Mn2MoN (manganese molybdenum nitride) (space group P-6m2, #187) was studied in SevenNet-0 (machine-learned potential) (remark: without LO-TO splitting), where its highest Γ-point phonon frequency equals 416 cm^-1.
Co3Zn2B2 (cobalt zinc boride) (space group Cmmm, #65) was studied in DFT-PBEsol (remark: without LO-TO splitting), where its highest Γ-point phonon frequency equals 845 cm^-1.
Within PET-OMat-S (machine-learned potential), Ti4PbC2Se (space group P-6m2, #187) (remark: without LO-TO splitting) is found to have a highest Γ-point phonon frequency of 587 cm^-1.
Lu3O (lutetium oxide) (space group P6_3/mcm, #193) was studied in SevenNet-0 (machine-learned potential) (remark: without LO-TO splitting), where its highest Γ-point phonon frequency equals 478 cm^-1.
As measured, unstrained Ba2YNbO6 (Fm-3m) has a highest zone-centre phonon of 806 cm⁻¹ (powder, Raman). Ba2YNbO6 (space group Fm-3m) (+2.4% biaxial strain in the (001) plane, other dimensions held) was studied in DFT-r2SCAN (remark: without LO-TO splitting), where its highest Γ-point phonon frequency equals 763 cm^-1.
Within DFT-PBEsol, FrLiHgTe2 (francium lithium mercury telluride) (space group I-4m2, #119) (remark: without LO-TO splitting) is found to have a highest Γ-point phonon frequency of 265 cm^-1.
Within DFT-HSE06, Li3PdGa2Al3 (space group P-62m) (remark: without LO-TO splitting) is found to have a highest Γ-point phonon frequency of 377 cm^-1.
Within PET-OMat-S (machine-learned potential), the Ru-Pt-Ni-Co compound RuPt2Ni2Co5 (space group P4mm, #99) (remark: without LO-TO splitting) is found to have a highest Γ-point phonon frequency of 241 cm^-1.